{"compound": "TiO2", "space_group": "Pnma", "system": "+3% biaxial strain in the (010) plane", "experiment": "unstrained TiO2 (P42/mnm): volume 10.41 Å³/atom (diffraction)", "method": "GGA-PBEsol", "mean atomic volume [Å³ per atom]": 17.1}
{"compound": "orthorhombic ordered Ga0.75Al0.25As", "space_group": "Pmm2", "method": "GGA-PBEsol", "mean atomic volume [Å³ per atom]": 22.7}
{"compound": "trigonal scandium yttrium oxide (ScYO3)", "space_group": "P3m1", "method": "r2SCAN meta-GGA", "mean atomic volume [Å³ per atom]": 12.4}
{"compound": "tetragonal barium strontium zirconium oxide (BaSrZr2O6)", "space_group": "P4/mmm", "system": "(001) biaxial strain, ε = +3%", "method": "PET-MAD-S 1.6 (machine-learned potential)", "mean atomic volume [Å³ per atom]": 15.2}
{"compound": "tetragonal lithium yttrium indium oxide (Li2YInO4)", "space_group": "I-4m2", "method": "r2SCAN meta-GGA", "mean atomic volume [Å³ per atom]": 11.7}
{"compound": "cubic nickel sulfide (NiS)", "space_group": "Fm-3m", "experiment": "NiS (R3m): volume 14.02 Å³/atom (diffraction)", "method": "GGA-PBEsol", "mean atomic volume [Å³ per atom]": 12.6}
{"compound": "zinc-blende FeN", "system": "(001) biaxial strain, ε = +1%", "experiment": "unstrained FeN (F-43m): volume 9.99 Å³/atom (diffraction)", "method": "PET-OMat-S (machine-learned potential)", "mean atomic volume [Å³ per atom]": 9.5}
{"compound": "GaAl5As6", "space_group": "Pmm2", "method": "r2SCAN meta-GGA", "mean atomic volume [Å³ per atom]": 22.9}
{"compound": "cubic mercury selenide (HgSe2)", "space_group": "Pa-3", "method": "MACE-MPA-0 (machine-learned potential)", "mean atomic volume [Å³ per atom]": 26.9}
{"compound": "rhombohedral magnesium tin nitride (MgSnN2)", "space_group": "R3m", "method": "GGA-PBE", "mean atomic volume [Å³ per atom]": 14.5}
{"compound": "monoclinic platinum palladium nickel silicide (PtPdNi2Si4)", "space_group": "Pm", "method": "r2SCAN meta-GGA", "mean atomic volume [Å³ per atom]": 13.5}
{"compound": "orthorhombic ordered Hf1.5Zr0.5N", "space_group": "Amm2", "method": "GGA-PBE", "mean atomic volume [Å³ per atom]": 15.7}
{"compound": "Ba2SrTi3O9", "space_group": "Amm2", "method": "GGA-PBEsol", "mean atomic volume [Å³ per atom]": 12.4}
{"compound": "tetragonal gadolinium ruthenium silicide (GdRu2Si2)", "space_group": "I4/mmm", "method": "r2SCAN meta-GGA", "mean atomic volume [Å³ per atom]": 16.8}
{"compound": "InGaBP3", "space_group": "Cm", "method": "GGA-PBE", "mean atomic volume [Å³ per atom]": 19.1}
{"compound": "orthorhombic strontium titanium tin oxide (Sr2TiSnO6)", "space_group": "Pmm2", "system": "pressure: 5 GPa", "method": "GGA-PBEsol", "mean atomic volume [Å³ per atom]": 12.3}
{"compound": "cubic indium sulfide (InS)", "space_group": "Fm-3m", "experiment": "InS (Pnnm): volume 23.29 Å³/atom (diffraction)", "method": "revPBE+D3(BJ)", "mean atomic volume [Å³ per atom]": 21.8}
{"compound": "wurtzite GaP", "space_group": "P63mc", "experiment": "GaP (F-43m): volume 20.24 Å³/atom (diffraction)", "method": "GFN1-xTB (tight binding)", "mean atomic volume [Å³ per atom]": 22.5}
{"compound": "InGa3Sb4", "space_group": "Pmm2", "method": "GGA-PBE", "mean atomic volume [Å³ per atom]": 31.4}
{"compound": "orthorhombic ordered Zr0.5Ti0.5Si", "space_group": "Pmmm", "method": "DFT-LDA", "mean atomic volume [Å³ per atom]": 15.5}
{"compound": "rhombohedral Ni2OS", "space_group": "R-3m", "method": "GGA-PBE", "mean atomic volume [Å³ per atom]": 11.2}
{"compound": "B1 VC", "experiment": "volume 9.14 Å³/atom (diffraction)", "method": "GGA-PBE", "mean atomic volume [Å³ per atom]": 9.0}
{"compound": "wurtzite CdTe", "space_group": "P63mc", "experiment": "CdTe (F-43m): volume 34.01 Å³/atom (diffraction)", "method": "PET-OMat-S (machine-learned potential)", "mean atomic volume [Å³ per atom]": 36.4}
{"compound": "tetragonal Al3As2Sb", "space_group": "I-4m2", "system": "ε_[001] = -1.5%, uniaxial", "method": "r2SCAN meta-GGA", "mean atomic volume [Å³ per atom]": 24.8}
{"compound": "ZrHfGe2Si2", "space_group": "C2", "method": "MACE-MPA-0 (machine-learned potential)", "mean atomic volume [Å³ per atom]": 17.1}
{"compound": "hexagonal GaTe", "space_group": "P6_3/mmc", "experiment": "GaTe (C2/m): volume 29.94 Å³/atom (diffraction)", "method": "PBE+D4", "mean atomic volume [Å³ per atom]": 29.5}
{"compound": "orthorhombic In2B3N5", "space_group": "Fmm2", "system": "pressure: 1.5 GPa", "method": "vdW-DF-cx", "mean atomic volume [Å³ per atom]": 11.0}
{"compound": "tetragonal Hf4PbSrBa2O12", "space_group": "I4/mmm", "system": "ε_[100] = -1.6%, uniaxial", "method": "PET-OMat-S (machine-learned potential)", "mean atomic volume [Å³ per atom]": 14.4}
{"compound": "tetragonal ZrSi2C3", "space_group": "I-4m2", "method": "PET-OMat-S (machine-learned potential)", "mean atomic volume [Å³ per atom]": 12.4}
{"compound": "orthorhombic zirconium tungsten nitride (ZrW2N3)", "space_group": "Immm", "method": "PET-OMat-S (machine-learned potential)", "mean atomic volume [Å³ per atom]": 10.9}
{"compound": "HfSi7C8", "space_group": "P3m1", "method": "GGA-PBE", "mean atomic volume [Å³ per atom]": 11.1}
{"compound": "cubic ordered Si0.125Ge0.875", "space_group": "P-43m", "system": "(111) biaxial strain, ε = -0.8%", "method": "GFN1-xTB (tight binding)", "mean atomic volume [Å³ per atom]": 23.8}